## CuTlSn₂P₄ (copper thallium tin phosphide) (#82)
PET-MAD-S 1.6 (machine-learned potential) results
remark: without LO-TO splitting
highest optical phonon frequency at Γ: 336 cm⁻¹

## Zn2BiVO6 (P-1)
r²SCAN results
total magnetic moment per atom: 0.0 μB per atom

## ordered Ge₀.₅Si₂.₅N₄ (#6), (001) in-plane biaxial strain of +1.5%
GFN1-xTB (tight binding) results
electron effective mass m*: 0.96 m_0

## Mn-Fe-Ni compound MnFe₂Ni₃ (#47), (100) in-plane biaxial strain of -1.2%
GGA-PBEsol results
volume per atom: 11 Å3/atom

## GeSi9C2 (P3m1), +1.5% biaxial strain in the (0001) plane
optB86b-vdW results
density of states N(E) averaged over approximately E_F ± 0.4 eV: 0.080 states/eV per atom

## LaH₂F (#191), +0.8% strain applied along the [112̄0] axis
SevenNet-0 (machine-learned potential) results
remark: without LO-TO splitting
highest optical phonon frequency at Γ: 1180 cm⁻¹

## ordered Ga₀.₂₅Al₀.₇₅Sb (#38)
r²SCAN results
calculated band-gap energy: 0.8 eV

## ordered Ba₀.₈Ca₀.₂O (#139)
GGA-PBE results
calculated band-gap energy: 2.1 eV

## InGa3Se4 (P3m1), on the lattice of InGa3S4
PBE+D3(BJ) results
calculated band-gap energy: 0.9 eV

## Si₂N₂O (disilicon dinitride oxide) (#36), (010) in-plane biaxial strain of -2.4%
GGA-PBE results
strain-induced change in total energy: 14.60 meV atom⁻¹
mean biaxial stress (tension positive): -7.581 GPa

## ordered W₀.₅Mo₀.₅Te₂ (#187)
DFT-LDA results
electron effective mass m*: 0.42 m_0

## Y₂OTe₂ (#187), -2% strain applied along the [0001] axis
AM05 results
strain-induced change in total energy: 6.076 meV atom⁻¹
stress along the uniaxial loading direction (positive for tension): -3.611 GPa

## NiSiF₆ (nickel fluorosilicate) (#123)
rev-vdW-DF2 results
mass per unit volume: 2.836 g/cm³
average distance from each atom to its closest neighbor: 1.740 Å
lattice parameter a: 3.652 Å
length of lattice vector c: 8.813 Å
mean Ni-site bond distance (CN = 4): 1.826 Å

## Ti₂NbVO₈ (titanium niobium vanadium oxide) (#47)
HSE results
maximum atom-resolved spin moment: 1.254 μ_B

## WNbS₃Te (#156)
DFT-LDA results
density of states N(E) averaged over approximately E_F ± 0.2 eV: 0.459 states/eV per atom

## CoAl3 (P4/mmm)
GGA-PBEsol results
density of states N(E) averaged over approximately E_F ± 0.2 eV: 0.456 states/eV per atom
average v_F: 5.709 10⁵ m/s
shear modulus (VRH average): 35.53 GPa
VRH Young's modulus: 96.45 GPa
C11: 241.2 GPa
C12: 61.32 GPa

## ScInGa2O6 (P-3m1), -1% biaxial strain in the (10-10) plane
GGA-PBE results
strain-induced change in total energy: 1.839 meV atom⁻¹
mean biaxial stress (tension positive): -2.627 GPa

## NbWS₄ (niobium tungsten sulfide) (#8), (100) in-plane biaxial strain of -1.2%
PBE+D3(BJ) results
volume per atom: 17 Å3/atom

## α-titanium sesquioxide
CHGNet 0.3.0 (machine-learned potential) results
volume per atom: 11 Å3/atom
measured: volume = 10.53 Å³/atom (diffraction)

## Sn₃S₂Se (#12)
HSE06@PBE results
calculated band-gap energy: 0.5 eV

## ordered PbSe₀.₂₅Te₀.₇₅ (#156)
GGA-PBE results
m_h* (harmonic average over directions): 0.378 m_0

## L12 CuPt₃
EAM (force field) results
B_0: 263 GPa

## VZrPTe₂, atomically thin sheet
GGA-PBEsol results
remark: doubtful
CBM depth below vacuum: 4.6 eV

## ordered In₀.₅Sc₀.₅N (#8)
r²SCAN results
volume per atom: 15 Å3/atom

## BiRu2AlO6 (R3)
PET-OMat-S (machine-learned potential) results
remark: without LO-TO splitting
highest optical phonon frequency at Γ: 580 cm⁻¹

## ZnSe (zinc(II) selenide) (#186), lattice parameters set to MnSe values
GGA-PBE results
shear modulus (VRH average): 24.11 GPa
VRH Young's modulus: 58.55 GPa
C11: 66.48 GPa
C12: 19.55 GPa
C13: 13.87 GPa
measured: unstrained ZnSe (F-43m): shear modulus = 29 GPa (polycrystal, 298 K), Young's modulus = 70 GPa (CVD material)

## CuAlI₄ (copper aluminum iodide), atomically thin sheet, biaxial in-plane strain ε = +1%
PBE+D3(BJ) results
calculated E_g^dir: 0.724 eV

## VSn₃S₄Se₄ (#164)
PBE+D3(BJ) results
volume per atom: 22 Å3/atom

## ZnB2ZrO6 (R-3)
GGA-PBE results
formation energy per atom: -2.5 eV/atom

## Ir-Co compound IrCo₂ (#71), (010) in-plane biaxial strain of +4.5%
GGA-PBE results
maximum first-shell bond length around cobalt: 2.777 Å
ε_⊥ (normal to the (010) plane): -4.625 %

## Rb₂V₄O₉ (rubidium vanadium oxide) (#84)
PBE+U results
maximum atom-resolved spin moment: 1.070 μ_B

## ordered In₀.₇₅Al₀.₂₅As (#8), (001) in-plane biaxial strain of -1.5%
HSE06@PBE results
calculated E_g^dir: 0.900 eV